Calculated properties

At the PBE level, Al2PAs (R3m) (+1.5% uniaxial strain along [0001]) shows a lowest zone-centre optic mode frequency (negative when imaginary) of 92.09 cm-1, an average high-frequency dielectric constant of 8.834, a direction-averaged n(0) of 2.972 and a birefringence n∥ − n⊥ relative to the optic axis of 0.025.
At the LAK level, GaAl2N3 (P3m1) shows a formation energy from the elements of -1.3 eV per atom.
According to optB88-vdW, ZrCo6Si2Ge4 (#187) has an electronic DOS in a window of about ±0.4 eV centered on the Fermi energy of 0.713 states/eV per atom.
According to r²SCAN+rVV10, intermetallic Au5Ag2 (#166) (+1.5% biaxial strain in the (0001) plane) has an electronic DOS in a window of about ±0.2 eV centered on the Fermi energy of 0.275 states/eV per atom.
At the PBEsol level, ordered Ta0.6Nb0.4N (#38) (+0.5% biaxial strain in the (001) plane) shows a volume per atom of 11 Å³/atom.
At the PBE level, intermetallic HfVMnOs (#216) shows a formation energy from the elements of -0.3 eV per atom.
According to PBE, ilmenite-type ZnSnO3 (+0.5% biaxial strain in the (0001) plane) has an E(ε) − E(0) of 0.589 meV atom⁻¹ and a mean biaxial stress (tension positive) of 1.567 GPa.
According to PBE, GeSi2O6 (#21) (-1% uniaxial strain along [001]) (remark: doubtful) has a hole effective mass (harmonic mean over directions) of 2.840 m_0.
According to PBE+D3(BJ), Al2NP (#160) (+2.25% shear strain between [0001] and [1-100]) has a mean nearest-neighbour distance of 2.022 Å, a smallest first-neighbour distance of nitrogen of 1.899 Å and a longest N bond length in the first coordination shell of 2.059 Å.
At the WC level, the barium iron fluoride BaFeF4 (#36) (spins ferromagnetic) shows a magnetization M of 0.7 μB per atom.
At the PBE level, intermetallic HfTaFe4 (#186) (+0.75% biaxial strain in the (0001) plane) shows an electronic DOS in a window of about ±0.4 eV centered on the Fermi energy of 1.098 states/eV per atom, a spin polarization near the Fermi level of -10.53 %, a maximum atom-resolved spin moment of 1.698 μ_B, an E(ε) − E(0) of 1.124 meV atom⁻¹ and a mean biaxial stress (tension positive) of 2.113 GPa.
According to PET-OMat-S (machine-learned potential), TiCo3Al2 (P-3m1) has a volume per atom of 12 Å³/atom.
According to LDA, the cesium copper vanadium nitride CsCuVN2 (#115) (on the lattice of RbCuVN2) has a magnetization M of 0.1 μB per atom.
At the PW91 level, the scandium indium gallium nitride Sc4InGaN6 (#6) (remark: doubtful) shows a hole effective mass (harmonic mean over directions) of 0.590 m_0.
According to LDA, ScB5N6 (#189) has a calculated energy gap of 2.2 eV.
According to SevenNet-l3i5+D3(BJ) (machine-learned potential), the tin telluride SnTe2 (#122) has a volume per atom of 35 Å³/atom.
At the PBE level, intermetallic CoHgPb4 (#97) shows a ρ of 11.53 g/cm³, a mean nearest-neighbour distance of 3.031 Å, a lattice constant a of 7.468 Å, a unit-cell parameter c of 5.619 Å and a ⟨dNN⟩ (Co site, 10-fold coordination) of 3.075 Å.
At the r²SCAN level, Ni2Sn (P63/mmc) shows a volume per atom of 14 Å³/atom.
According to PBE+U, Ruddlesden–Popper Sr3Fe2O5F2 has a maximum atom-resolved spin moment of 4.160 μ_B.
At the PBEsol level, intermetallic CoAl (#166) shows a volume per atom of 12 Å³/atom.
At the PET-MAD-S 1.6+D3(BJ) (machine-learned potential) level, the platinum sulfide PtS2 (#164) (remark: doubtful: it relaxed to a cell whose proportions differ from the given one's by over 8%) shows a lowest zone-centre optic mode frequency (negative when imaginary) of 304.3 cm-1.
At the r²SCAN level, β-quartz GeO2 (P6222) shows a lowest zone-centre optic mode frequency (negative when imaginary) of -112.3 cm-1, an average high-frequency dielectric constant of 2.602, a direction-averaged n(0) of 1.613 and a birefringence n∥ − n⊥ relative to the optic axis of 0.010. In the lab, GeO2 (P42/mnm) shows an electronic permittivity of 4.4 (along c). In the lab, GeO2 (amorphous) shows a refractive index of 1.62. In the lab, GeO2 (hexagonal, P3121) shows a size of the birefringence of 0.04.
At the PBE level, the tantalum tungsten molybdenum arsenide TaWMo2As4 (#25) (on the lattice of TaWMo2P4) shows a mean nearest-neighbour distance of 2.476 Å and a ⟨dNN⟩ (As site, 6-fold coordination) of 2.483 Å.
According to HSE06@PBE, ordered Al0.5Ga1.5O3 (#8) (+1.5% biaxial strain in the (001) plane, other dimensions held) has a calculated energy gap of 4.2 eV. In the lab, Al0.5Ga1.5O3 (alloy, monoclinic beta, C2/m) shows a band gap of 5.15 eV (film, XPS energy loss onset).